HfZr3N4 (P4/mmm) / PET-OMat-S (machine-learned potential) / shear modulus (VRH average) 130.0 GPa / modulus of elasticity (Hill average) 330.5 GPa / elastic modulus C11 405.4 GPa / elastic modulus C12 200.9 GPa / elastic modulus C13 113.2 GPa / elastic modulus C33 496.3 GPa
intermetallic NiCuAl2 (No. 160) / PET-OMAD-S (machine-learned potential) / shear modulus (VRH average) 38.02 GPa / modulus of elasticity (Hill average) 103.1 GPa / elastic modulus C11 166.6 GPa / elastic modulus C12 89.85 GPa / elastic modulus C13 81.85 GPa / elastic modulus C33 240.7 GPa
RuCoSi (ruthenium cobalt silicide) (No. 216) / PET-OMat-S (machine-learned potential) / shear modulus (VRH average) 30.77 GPa / modulus of elasticity (Hill average) 86.93 GPa / elastic modulus C11 205.2 GPa / elastic modulus C12 146.2 GPa / elastic modulus C44 31.62 GPa / ν_VRH 0.413
rock salt LiBr (No. 225) / DFT (PBE) / shear modulus (VRH average) 16.16 GPa / modulus of elasticity (Hill average) 40.10 GPa / elastic modulus C11 42.38 GPa / elastic modulus C12 17.52 GPa / elastic modulus C44 19.26 GPa [measured: shear modulus 14.7 GPa (rock salt, 300 K, Hill average of single-crystal elastic constants, ultrasonic pulse), Young's modulus 37.67 GPa (NaCl structure, polycrystal, 298 K, Voigt-Reuss-Hill average of single-crystal constants, from single-crystal elastic constants), C11 39.4 GPa (rocksalt), C12 18.8 GPa (rock salt, single crystal), C44 19.1 GPa (rock salt, single crystal)]
ordered PbTe0.75S0.25 (No. 221) / DFT (PBEsol) / shear modulus (VRH average) 27.75 GPa / modulus of elasticity (Hill average) 69.86 GPa / ν_VRH 0.259 / speed of sound (longitudinal, polycrystalline) 3.228 km/s / polycrystalline transverse sound velocity 1.842 km/s / θD from the mean sound velocity 192.8 K
CaCd2As2 (P-3m1) / PET-OMAD-S (machine-learned potential) / shear modulus (VRH average) 29.61 GPa / modulus of elasticity (Hill average) 75.07 GPa / elastic modulus C11 107.3 GPa / elastic modulus C12 41.61 GPa / elastic modulus C13 29.78 GPa / elastic modulus C33 76.89 GPa
ilmenite CdSnO3 / DFT (PBEsol) / shear modulus (VRH average) 45.38 GPa / modulus of elasticity (Hill average) 123.2 GPa / elastic modulus C11 259.6 GPa / elastic modulus C12 138.1 GPa / elastic modulus C13 95.18 GPa
ordered LaAs0.5P0.5 (No. 123) / DFT (PBEsol) / shear modulus (VRH average) 43.87 GPa / modulus of elasticity (Hill average) 110.0 GPa / highest zone-center phonon frequency of the computed cell 196.1 1/cm / alloy formation enthalpy from the Fm-3m parent compounds LaP and LaAs 7.611 meV per atom / ν_VRH 0.253 / speed of sound (longitudinal, polycrystalline) 4.796 km/s
L21 ScCu2Al / PET-OMAD-S (machine-learned potential) / shear modulus (VRH average) 45.16 GPa / modulus of elasticity (Hill average) 118.8 GPa / elastic modulus C11 142.0 GPa / elastic modulus C12 89.67 GPa / elastic modulus C44 65.06 GPa / ν_VRH 0.315
SrI2 (Fm-3m) / DFT (PBEsol) / shear modulus (VRH average) 8.08 GPa / modulus of elasticity (Hill average) 21.87 GPa / elastic modulus C11 52.92 GPa / elastic modulus C12 10.79 GPa / elastic modulus C44 3.70 GPa
GaBSb2 (No. 115) / PET-OMAD-S (machine-learned potential) / shear modulus (VRH average) 38.17 GPa / modulus of elasticity (Hill average) 96.72 GPa / elastic modulus C11 125.2 GPa / elastic modulus C12 28.55 GPa / elastic modulus C13 50.78 GPa / elastic modulus C33 113.1 GPa
intermetallic TiMo2 (No. 164) / EAM (force field) / shear modulus (VRH average) 85.45 GPa / modulus of elasticity (Hill average) 220.9 GPa / elastic modulus C11 303.6 GPa / elastic modulus C12 116.6 GPa / elastic modulus C13 109.7 GPa / elastic modulus C33 317.2 GPa
B2NP (No. 115), +4.5% uniaxial strain along [001] / DFT (PBEsol) / shear modulus (VRH average) 202.8 GPa / modulus of elasticity (Hill average) 458.5 GPa / elastic modulus C11 503.5 GPa / elastic modulus C12 28.47 GPa / elastic modulus C13 76.18 GPa
Laves phase KBi2 / PET-OMAD-S (machine-learned potential) / shear modulus (VRH average) 11.91 GPa / modulus of elasticity (Hill average) 31.60 GPa / elastic modulus C11 43.19 GPa / elastic modulus C12 24.13 GPa / elastic modulus C44 13.82 GPa / ν_VRH 0.327
intermetallic Ta2Be (No. 140) / PET-OMAD-S (machine-learned potential) / shear modulus (VRH average) 98.92 GPa / modulus of elasticity (Hill average) 249.1 GPa / elastic modulus C11 282.2 GPa / elastic modulus C12 93.53 GPa / elastic modulus C13 135.5 GPa / elastic modulus C33 258.5 GPa
rutile GeO2 (No. 136), started as Pnnm / DFT (PBEsol) / shear modulus (VRH average) 131.1 GPa / modulus of elasticity (Hill average) 330.3 GPa / elastic modulus C11 289.4 GPa / elastic modulus C12 172.0 GPa / elastic modulus C13 167.5 GPa [measured: shear modulus 150 GPa (tetragonal, isotropic average), Young's modulus 378 GPa (tetragonal, isotropic average), C11 337.2 GPa (rutile structure, 298 K), C12 188.2 GPa (single crystal, ultrasonics), C13 187.4 GPa (rutile structure, 298 K)]
Be (P63/mmc) / PET-OMat-S (machine-learned potential) / shear modulus (VRH average) 127.0 GPa / modulus of elasticity (Hill average) 281.6 GPa / elastic modulus C11 269.9 GPa / elastic modulus C12 65.91 GPa / elastic modulus C13 18.89 GPa / elastic modulus C33 333.9 GPa [measured: shear modulus 147 GPa (isotropic), Young's modulus 290 GPa (293 K), C11 292.3 GPa (hcp, single crystal, 298 K), C12 26.7 GPa (hcp, single crystal), C13 14 GPa (hcp, single crystal, 298 K), C33 340.8 GPa (hexagonal)]
CdPb3F8 (cadmium lead fluoride) (No. 221) / PET-OMAD-S (machine-learned potential) / shear modulus (VRH average) 22.24 GPa / modulus of elasticity (Hill average) 61.12 GPa / highest zone-center phonon frequency of the computed cell 335.3 1/cm / alloy formation enthalpy from the Fm-3m parent compounds PbF2 and CdF2 11.86 meV per atom / ν_VRH 0.374 / speed of sound (longitudinal, polycrystalline) 3.795 km/s
rock salt SrS / DFT (PBEsol) / shear modulus (VRH average) 34.62 GPa / modulus of elasticity (Hill average) 85.38 GPa / elastic modulus C11 123.2 GPa / elastic modulus C12 18.36 GPa / elastic modulus C44 26.08 GPa
Cs3KBr4 (Pm-3m) / PET-OMAD-S (machine-learned potential) / shear modulus (VRH average) 5.94 GPa / modulus of elasticity (Hill average) 15.43 GPa / highest zone-center phonon frequency of the computed cell 85.45 1/cm / alloy formation enthalpy from the Fm-3m parent compounds KBr and CsBr 20.07 meV per atom / ν_VRH 0.299 / speed of sound (longitudinal, polycrystalline) 2.413 km/s
fluorite-type ScH2 (No. 225) / PET-OMAD-S (machine-learned potential) / shear modulus (VRH average) 58.29 GPa / modulus of elasticity (Hill average) 145.3 GPa / elastic modulus C11 154.6 GPa / elastic modulus C12 66.16 GPa / elastic modulus C44 70.17 GPa / ν_VRH 0.247
zinc blende ZnO / PET-OMAD-S (machine-learned potential) / shear modulus (VRH average) 38.53 GPa / modulus of elasticity (Hill average) 106.1 GPa / relative energy (rocksalt phase = 0) -105.7 meV per atom / ν_VRH 0.376 / speed of sound (longitudinal, polycrystalline) 5.824 km/s / polycrystalline transverse sound velocity 2.593 km/s [measured: ZnO (P63mc): shear modulus 45.6 GPa (polycrystal, 298 K, density 5700 kg/m3, read from graph), Young's modulus 127 GPa, Poisson's ratio 0.36 (polycrystal, 298 K), transverse speed of sound 2945 m/s, or 2.945 km/s (single crystal, thickness shear mode); ZnO (zincite, P63mc): longitudinal speed of sound 6.4 km/s]
CuAgI2 (copper silver iodide) (No. 115) / PET-OMAD-S (machine-learned potential) / shear modulus (VRH average) 9.19 GPa / modulus of elasticity (Hill average) 25.58 GPa / highest zone-center phonon frequency of the computed cell 146.3 1/cm / ν_VRH 0.392 / speed of sound (longitudinal, polycrystalline) 2.960 km/s / polycrystalline transverse sound velocity 1.247 km/s
ordered Sc0.5In0.5N (No. 156) / DFT (PBE) / shear modulus (VRH average) 48.44 GPa / modulus of elasticity (Hill average) 129.4 GPa / elastic modulus C11 214.4 GPa / elastic modulus C12 111.7 GPa / elastic modulus C13 95.21 GPa